Calculated properties

formula; symmetry; case; experiment; functional; remark; maximum zone-center phonon frequency (no LO-TO splitting) [cm^-1]
TaSiC₂; P3m1; -; -; PET-OMAD-S (machine-learned potential); without LO-TO splitting; 720
BST 50/50; Amm2; (001)-plane biaxial strain: +3%; -; DFT-LDA; without LO-TO splitting; 653
Mg2AsI; R3m; -; -; DFT-LDA; without LO-TO splitting; 349
TaTiSiGe; Pmmm; -; -; MACE-MPA-0 (machine-learned potential); without LO-TO splitting; 354
MoCrN₂; P-3m1; -; -; GGA-PBEsol; without LO-TO splitting; 650
Zn₄SnO₅; Imm2; -; -; MACE-MPA-0 (machine-learned potential); without LO-TO splitting; 474
cobalt monoboride; Cmcm; +2.4% [100] uniaxial strain, lateral dimensions fixed; -; GGA-PBE; without LO-TO splitting; 680
MoTi₂ZrN₄; P4/mmm; -; -; MACE-MPA-0 (machine-learned potential); without LO-TO splitting; 509
α-quartz silicon(IV) oxide; P3₂21; -; highest zone-centre phonon 1157 cm⁻¹ (1.5 K, infrared reflectivity fit); GGA-PBEsol; without LO-TO splitting; 1140
TiV; Cmmm; on the lattice of TiNb; -; GGA-PBE; without LO-TO splitting; 175
NbTaP₂; Pc; -; -; GGA-PBEsol; without LO-TO splitting; 414
A15 trivanadium silicide; -; (111)-plane biaxial strain: +0.5%; -; GGA-PBEsol; without LO-TO splitting; 351